Crystal, Space group, System, lab value, Method, Remark, Result
LiBiO3 (lithium bismuthate), R-3, -, -, r2SCAN+D4, -, electron effective mass m* 0.39 m0
Ga2TeSe, P3m1, "atomically thin sheet, 2 layers", "GaTe0.5Se0.5 (alloy, monoclinic, C2/m): band gap 1.8 eV (nanostructure, photoluminescence)", PBEsol+D3(BJ), -, calculated bandgap 1.0 eV
InSbTe3, R3m, -, -, PBE+D3(BJ), doubtful, N(E) within ~0.2 eV of EF 0.169 states/eV per atom
Zn2SSe, P3m1, "S_{Zn}^× (site 5 of 6), 36-atom cell, from the pure elements", -, PET-OMAD-S (machine-learned potential), -, energy of formation 3.6 eV
ZrO2 (zirconium dioxide), P42/nmc, "(100) face, 5.4 Å film", "bulk ZrO2 (tetragonal, P42/nmc): band gap 5.8 eV", DFT-PBE, -, calculated bandgap 2.6 eV
SnMg2SiN4, I-4, "Mg_{Sn}^×, 32-atom cell", -, SCAN, -, total spin magnetic moment of the cell 2 Bohr magnetons; maximum local spin moment 0.258 Bohr magnetons
Bi3Se4, R-3m, "sheet, 1 layer", -, PBE+D3(BJ), -, work function Φ 4.5 eV
Sn4Ni3, C2/m, "(001) face, 10.2 Å film", -, DFT (LDA), doubtful: it includes the strain energy of another functional's geometry, E_surf 1.1 J/m²
TiNbN2, P3m1, "(11-20) face, 4.8 Å film", -, DFT-PBE, doubtful, N(E) within ~0.2 eV of EF 0.292 states/eV per atom
ilmenite-type ZnGeO3, R-3, -, -, DFT-PBEsol, -, E_form -1.6 eV atom⁻¹
InYN2, R-3m, -, -, HSE06@PBE, -, calculated largest eigenvalue gap in the neighborhood of the Fermi level 2.774 eV; calculated energy of the lowest unoccupied state relative to the highest occupied state 2.774 eV
HfTe3 (hafnium tritelluride), P21/m, "atomically thin sheet, 1 layer", -, PBE+D3(BJ), doubtful, cleaving energy 0.6 J/m²